Computed values

gamma-TiAl by MEAM (force field) => average volume per atom 16.5 Å^3/atom
antiperovskite Sc3InC [Pm-3m] by PET-OMAD-S (machine-learned potential) => average volume per atom 18.3 Å^3/atom
zinc-blende ZnS by PET-OMat-S (machine-learned potential) => average volume per atom 20.2 Å^3/atom [experiment: volume 20.51 Å³/atom (diffraction)]
LaRu2Si2 [I4/mmm] by PET-MAD-S 1.6 (machine-learned potential) => average volume per atom 18.0 Å^3/atom
NaYSe2 [R-3m] by PBE => average volume per atom 26.2 Å^3/atom
hexagonal La2O2S [P-3m1], under 8 GPa pressure by PBEsol => average volume per atom 18.1 Å^3/atom [experiment: La2O2S (P-3m1) at ambient pressure: volume 19.70 Å³/atom (diffraction)]
CoRuAl2 [P4/mmm], 1 + 1 superlattice by PBE => average volume per atom 12.7 Å^3/atom
hexagonal ReB2 by PBEsol => average volume per atom 9.0 Å^3/atom [experiment: volume 9.08 Å³/atom (diffraction)]
InAl2N3 [I-4m2], under biaxial strain of -3% in the (001) plane by PET-OMat-S (machine-learned potential) => average volume per atom 11.9 Å^3/atom
HfZrCSi [P4/mmm] by r2SCAN => average volume per atom 16.1 Å^3/atom
InGaN2 [P3m1], -1% biaxial strain in the (0001) plane by LDA => average volume per atom 13.0 Å^3/atom
KAs4O6Br [P6/mmm] by PBEsol => average volume per atom 18.0 Å^3/atom [experiment: volume 17.91 Å³/atom (diffraction)]
hcp Mg [P63/mmc], under biaxial strain of +1.5% in the (0001) plane by PBE+D3 => average volume per atom 22.6 Å^3/atom [experiment: unstrained Mg (P63/mmc): volume 23.24 Å³/atom (diffraction)]
fcc Tc by r2SCAN => average volume per atom 14.3 Å^3/atom [experiment: Tc (P63/mmc): volume 14.30 Å³/atom (diffraction)]
BAlP2 [P-4m2] by r2SCAN => average volume per atom 15.9 Å^3/atom
CuAu-I Ga0.5Al0.5As, under biaxial strain of +1.2% in the (110) plane by GFN1-xTB (tight binding) => average volume per atom 23.0 Å^3/atom
CaF2-type PtAl2, under 4.5 GPa pressure by PET-OMat-S (machine-learned potential) => average volume per atom 17.0 Å^3/atom [experiment: PtAl2 (Fm-3m) at ambient pressure: volume 17.20 Å³/atom (diffraction)]
rock-salt PbSe, under biaxial strain of +2.25% in the (001) plane by GFN1-xTB (tight binding) => average volume per atom 27.1 Å^3/atom [experiment: unstrained PbSe (Fm-3m): volume 28.71 Å³/atom (diffraction)]
CaCd [R-3m] by PET-OMAD-S (machine-learned potential) => average volume per atom 26.7 Å^3/atom
Au2PdSn [P-6m2] by r2SCAN => average volume per atom 20.8 Å^3/atom
ZnSe by RPBE => average volume per atom 24.7 Å^3/atom [experiment: volume 22.76 Å³/atom (diffraction)]
TiSe2 [I41/amd] by PBEsol => average volume per atom 21.3 Å^3/atom [experiment: TiSe2 (P-3m1): volume 21.80 Å³/atom (diffraction)]
In2AlSb3 [P3m1] by PET-OMAD-S (machine-learned potential) => average volume per atom 32.7 Å^3/atom
MgZnO2 [P-6m2], -3% biaxial strain in the (0001) plane by PBEsol => average volume per atom 10.8 Å^3/atom